Na3WO4Cl [P4/nmm]
functional: r²SCAN
volume: 16.4 Å³ per atom
measured: volume 16.83 Å³/atom (293 K, diffraction)

RhGe [Pnma]
functional: revPBE
volume: 15.7 Å³ per atom
measured: volume 15.01 Å³/atom (diffraction)

marcasite-type RuSb2 [Pnnm]
functional: GGA-PBEsol
volume: 21.0 Å³ per atom
measured: volume 21.05 Å³/atom (diffraction)

Eu3In2P4 [Pnnm]
functional: HSEsol
volume: 25.1 Å³ per atom
measured: volume 25.59 Å³/atom (90 K, diffraction)

magnesium iron oxide MgFe2O4 [Imma]
functional: DFT-LDA
volume: 9.7 Å³ per atom
measured: MgFe2O4 (P4122): volume 9.98 Å³/atom (diffraction)

AlB2-type CrB2 [P6/mmm]
functional: vdW-DF3-opt2
volume: 7.6 Å³ per atom
measured: volume 7.82 Å³/atom (diffraction)

TmAu2 [I4/mmm]
functional: vdW-DF3-opt2
volume: 19.9 Å³ per atom
measured: volume 19.69 Å³/atom (diffraction)

Hf-Sn compound Hf5Sn3 [P63/mcm]
functional: AM05
volume: 21.2 Å³ per atom
measured: volume 21.79 Å³/atom (diffraction)

LiIn [Fd-3m]
functional: optB88-vdW
volume: 20.3 Å³ per atom
measured: volume 19.53 Å³/atom (diffraction)

β-NiAl
functional: rVV10
volume: 12.2 Å³ per atom
measured: volume 11.96 Å³/atom (diffraction)

δ-MoN [P63mc]
functional: GGA-PBEsol
volume: 9.8 Å³ per atom
measured: volume 10.01 Å³/atom (diffraction)

wurtzite AlN
functional: r2SCAN+rVV10
volume: 10.4 Å³ per atom
measured: volume 10.43 Å³/atom (diffraction)